Simulation summary

When NaAlAsH in P6_3mc (uniaxial [11-20] strain of -1%) is calculated with PBEsol, the minimum optical phonon frequency ω_min at the Γ point (imaginary modes negative) is 58.09 cm-1, the mean electronic dielectric constant ε_∞ is 6.653 and the polarization-averaged long-wavelength refractive index is 2.579.
We ran evGW@r²SCAN on magnesium carbodiimide in R-3m (+1% (0001) biaxial strain) and found that its computed lowest direct bandgap is 7.341 eV.
We ran MACE-MPA-0 (machine-learned potential) on Ba2ZrTiO6 in Fm-3m (+1.5% uniaxial strain along [111]) and found that its total energy per atom referenced to zero strain is 2.218 meV atom⁻¹ and its uniaxial stress (tension positive) is 3.315 GPa.
We ran r²SCAN on Ni3Ag in Pm-3m and found that its DOS within ~0.2 eV of E_F is 1.002 states/eV per atom, its mean carrier speed at the Fermi energy is 3.247 10⁵ m/s, its spin polarisation in the vicinity of the Fermi level is -70.77 % and its largest atomic spin magnetic moment is 0.621 μB.
When K2Li2ThO4 in C2/m is calculated with MACE-MPA-0 (machine-learned potential), the formation enthalpy is -2.43 eV/atom.
When Al2B3As3Sb2 in Imm2 is calculated with r²SCAN, the DOS within ~0.2 eV of E_F is 0.050 states/eV per atom.
We ran r²SCAN+D3(BJ) on Cd2ZrO4 in Imma and found that its static dielectric constant κ is 17.0.
When Au2In3Sb in P-4m2 is calculated with r²SCAN, the DOS within ~0.2 eV of E_F is 0.378 states/eV per atom, the direction-averaged Drude plasma frequency is 5.682 eV, the bare in-plane plasma frequency ω_p,ab is 5.905 eV, the intraband plasma energy for polarisation parallel to the c axis is 5.207 eV, the direction-averaged ρλ is 14.59 10⁻¹⁶ Ω m² and the ρλ perpendicular to the c-axis is 13.44 10⁻¹⁶ Ω m².
When Li2CdGeSe2Te2 in C2 is calculated with LDA, the electron effective mass is 0.14 m₀.
When unstrained Ga2O3 (β, C2/m) is measured, the smallest direct gap is 4.9 eV (ARPES). We ran GW (G0W0@r²SCAN) on β-gallium sesquioxide in C2/m (uniaxial [010] strain of -1%) and found that its computed lowest direct bandgap is 4.646 eV.
In the lab, unstrained SnSe2 (CdI2 type (C6), P-3m1) shows a smallest direct gap of 1.62 eV (direct transition, optical absorption). When 1T-stannic selenide (sheared by +2.25% between the [11-20] and [0001] axes) is calculated with SCAN0, the computed lowest direct bandgap is 2.773 eV.
When BaLaAu4 in Cmmm is calculated with vdW-DF3-opt2, the computed energy gap is 0.00 eV.
We ran rVV10 on CoTeI in Pmmn (at 1 GPa) and found that its minimum optical phonon frequency ω_min at the Γ point (imaginary modes negative) is 51.99 cm-1.
When NaK3TiS4 in P-43m is calculated with r²SCAN, the volume is 44.8 Å³/atom.
We ran r²SCAN+D3(BJ) on CaOCl in C2/m (remark: doubtful) and found that its harmonic average of the effective mass of holes over crystal directions is 2.435 m₀.
We ran HSE03 on Ir2Cu2Pd in R-3m and found that its DOS within ~0.2 eV of E_F is 0.612 states/eV per atom.
We ran HSE12 on Y3Sc2GaN6 in P4/mmm (constrained to the Y3Sc2InN6 lattice) and found that its computed lowest direct bandgap is 1.578 eV.
When LaAuS2 in P2_1/m (+3.6% strain along the [100] axis, no transverse cell relaxation) is calculated with HSEsol, the computed energy gap is 2.28 eV.
We ran PET-OMat-S (machine-learned potential) on YLaAgCu in F-43m and found that its formation enthalpy is -0.22 eV/atom.
When Ta2RhCo in P4/mmm is calculated with HSE06, the computed energy gap is 0.00 eV.
We ran SevenNet-l3i5 (machine-learned potential) on SrTa2S5O in Cm (uniaxial [001] strain of +2%) and found that its total energy per atom referenced to zero strain is 0.902 meV atom⁻¹ and its uniaxial stress (tension positive) is 0.637 GPa.
Experiment gives GeTe (amorphous) an optical gap of 0.5 eV (300 K, photon energy where absorption coefficient is 100 cm-1, optical absorption). When germanium(II) telluride in Cmc2_1 is calculated with HSE06, the computed energy gap is 0.00 eV.
We ran PET-OMat-S (machine-learned potential) on VRuCo2 in P4/mmm and found that its formation enthalpy is -0.14 eV/atom.
When ordered Sb2S2.5Te0.5 in C2/m is calculated with HSE03, the volume is 34.6 Å³/atom.
We ran TASK on MgBeSn2P2As2 in P1 (+2% (001) biaxial strain) and found that its computed lowest direct bandgap is 1.502 eV.
When Ca2MnAg3Ge4 in C222 is calculated with PBEsol+DMFT, the maximum long-time d-shell magnetic moment in the paramagnetic phase is 3.438 μB and the maximum instantaneous local moment of a d shell is 3.599 μB.
When Sc3CoIn2 in P4/mmm (-2.4% biaxial strain in the (110) plane) is calculated with LDA (remark: doubtful), the DOS within ~0.2 eV of E_F is 0.714 states/eV per atom.
We ran HSE06 on Ca4CdCuO6 in C2/m (remark: doubtful: the cell and its end members may not have kept one structure) and found that its E_mix (ref. Ca2CuO3 and Ca2CdO3, both Immm) is -38.00 meV atom⁻¹.
When SrSbAsO6 in P312 is calculated with PBEsol, the electron effective mass is 0.41 m₀.
We ran LDA on RbNaAuBi in Ama2 and found that its formation enthalpy is -0.36 eV/atom.
When NaAg2InCl6 in R3 (-3% (0001) biaxial strain) is calculated with PBEsol, the volume is 23.2 Å³/atom.
Experimentally, MnTe (P63/mmc) has a volume of 25.70 Å³/atom (300 K, diffraction). When manganese monotelluride in I-4m2 is calculated with LDA, the volume is 28.5 Å³/atom.